Simulation summary

Q: What does PBE+D3(BJ) give for Ag2AuBi (F-43m)?
A: The density of states within about 0.2 eV of the Fermi level is 0.486 states/eV per atom and the mean Fermi velocity is 7.092 10⁵ m/s.

Q: What does rigid-ion Morse (force field) give for SrSnO3 (Imma) (-1.5% biaxial strain in the (001) plane)?
A: The volume is 13.1 Å³/atom.
Experimentally, unstrained SrSnO3 (Pnma) has a volume of 13.07 Å³/atom (diffraction).

Q: What does LAK give for a free-standing 2D crystal of Mo2S4SeTeW (remark: doubtful)?
A: The electron affinity is 3.48 eV.

Q: What does revPBE give for SnGeSi4 (P3m1) (remark: doubtful: the gap is so narrow that the bands may be inverted)?
A: The hole mass (harmonic mean over directions) is 0.152 m_e.

Task: estimate the MACE-MPA-0 (machine-learned potential) result for rhombohedral LuO3Y (R3c, rhombohedral).
Answer: lowest optical phonon at the zone centre (negative if imaginary) 123.5 cm⁻¹

Q: What does DFT (PBE) give for spinel Al2HgSe4 (remark: without LO-TO splitting)?
A: The highest zone-center phonon is 356 cm-1.

Q: What does RPBE give for monoclinic MgO3Zn2 (Cm, monoclinic)?
A: The formation energy is -1.74 eV/atom.

Q: What does DFT (PBE) give for rhombohedral PtW (R-3m, rhombohedral)?
A: The density of states within about 0.2 eV of the Fermi level is 0.848 states/eV per atom and the mean Fermi velocity is 6.084 10⁵ m/s.

Task: estimate the DFT (LDA) result for a free-standing 2D crystal of InS (indium monosulfide) (+1.5% uniaxial strain in its plane, at right angles to a shortest lattice vector).
Answer: calculated smallest direct gap 1.822 eV

Q: What does DFT (r2SCAN) give for L12 Cu3Pd (+2% biaxial strain in the (001) plane)?
A: The volume is 12.5 Å³/atom.
Measurements on unstrained Cu3Pd (Pm-3m) find a volume of 12.56 Å³/atom (diffraction).

Q: What does MACE-MPA-0 (machine-learned potential) give for TiTaNbC3 (P3m1) (+2.25% biaxial strain in the (10-10) plane)?
A: The energy relative to the unstrained cell is 20.77 meV/atom and the mean in-plane stress, positive in tension is 13.09 GPa.

Q: What does DFT (PBE) give for cubic AsCo5Sb (Fd-3m, cubic)?
A: The magnetic moment is 0.79 μB/atom.

Q: What does DFT (PBE) give for tetragonal ordered SnHf0.5Zr0.5O3 (P4/mmm, tetragonal)?
A: The formation energy is -2.39 eV/atom.

Q: What does CHGNet 0.3.0 (machine-learned potential) give for cubic chromium mononitride (remark: not the ground state)?
A: The bulk modulus is 162 GPa.
When CrN (Fm-3m) is measured, the bulk modulus is 257 GPa (powder, 300 K, synchrotron X-ray diffraction in a large-volume press).

Task: estimate the RPBE result for Ruddlesden–Popper Sr3Ti2O7 (I4/mmm).
Answer: electron effective mass 0.60 m_e

Task: estimate the HSE06@PBE result for tetragonal Ca2F6Sr (I4/mmm, tetragonal) (+1.5% uniaxial strain along [100]).
Answer: calculated smallest direct gap 9.365 eV

Q: What does RPBE give for monoclinic SiO2 (silicon dioxide) (Cc, monoclinic) (at 2 GPa)?
A: The electron effective mass is 1.82 m_e.
When SiO2 (amorphous) is measured, the electron mass is 0.5 m_e (film, tunnelling effective mass, thermally grown thin oxide, Fowler-Nordheim tunnelling).

Q: What does DFT (r2SCAN) give for NbTa2 (P-3m1)?
A: The density of states within about 0.2 eV of the Fermi level is 1.177 states/eV per atom and the mean Fermi velocity is 5.131 10⁵ m/s.

Q: What does revPBE give for SrCaTiSnO6 (I-4) (remark: doubtful: it includes the strain energy of another functional's geometry)?
A: The formation energy is -2.53 eV/atom.

Q: What does DFT (r2SCAN) give for trigonal Pb2SeSnTe2 (P-3m1, trigonal) (+2.4% uniaxial strain along [11-20], other dimensions held)?
A: The energy relative to the unstrained cell is 4.444 meV/atom and the uniaxial stress, positive in tension is 1.824 GPa.

Task: estimate the DFT (r2SCAN) result for Ru5Cu2Al7 (P4/mmm).
Answer: formation energy -0.64 eV/atom

Q: What does PBE+D3(BJ) give for SnGeSiN4 (Pm) (-2% biaxial strain in the (001) plane)?
A: The calculated band gap is 1.56 eV.

Task: estimate the PET-OMat-S (machine-learned potential) result for Pb2SnNbO6 (P4/mmm) (at 15 GPa).
Answer: volume 13.0 Å³/atom

Task: estimate the DFT (LDA) result for cubic BiO6Pb2Ta (Fm-3m, cubic).
Answer: lowest optical phonon at the zone centre (negative if imaginary) -228.3 cm⁻¹

Task: estimate the DFT (PBE) result for Cu3Au-type MnPd3.
Answer: calculated band gap 0.00 eV

Q: What does GFN1-xTB (tight binding) give for trigonal AsGa3P2 (P3m1, trigonal)?
A: The lowest optical phonon at the zone centre (negative if imaginary) is 53.74 cm⁻¹.

Q: What does GFN1-xTB (tight binding) give for Ga3AlAs4 (P-4m2)?
A: The volume is 23.4 Å³/atom.

Q: What does PET-MAD-S 1.6 (machine-learned potential) give for cubic PbZrO3 (lead zirconium oxide) (Pm-3m, cubic) (at 5 GPa)?
A: The volume is 14.0 Å³/atom.
Measurements on PbZrO3 (Pbam) at ambient pressure find a volume of 14.25 Å³/atom (300 K, diffraction).

Q: What does MACE-MPA-0+D3(BJ) (machine-learned potential) give for monoclinic ordered Hf0.25Zr0.25Ti0.5Se2 (Pm, monoclinic)?
A: The shear modulus (Hill average) is 30.97 GPa, the Young's modulus (Hill average) is 81.17 GPa, the Poisson's ratio (Hill average) is 0.310, the longitudinal speed of sound in a polycrystal is 4.165 km/s, the transverse speed of sound in a polycrystal is 2.183 km/s and the elastic Debye temperature is 262.5 K.

Q: What does Stillinger-Weber (force field) give for monoclinic ordered CdS0.5Se0.5 (Cm, monoclinic) (Cm order with 44% unlike pairs)?
A: The volume is 26.2 Å³/atom.

Task: estimate the DFT (PBEsol) result for BaFeF4 (Cmc21).
Answer: density 4.975 g/cm³, mean distance to the nearest neighbour 2.124 Å, lattice constant a 4.241 Å, lattice constant b 14.82 Å, lattice constant c 5.717 Å and mean distance from the Fe site to its 4 nearest neighbours 2.032 Å
In the lab, BaFeF4 (Cmc21) shows a density of 4.74 g/cm³ and a = 4.24 Å (on the paper's own axes).

Task: estimate the rev-vdW-DF2 result for In4C2Sn (R3m) (+3% biaxial strain in the (0001) plane).
Answer: volume 22.7 Å³/atom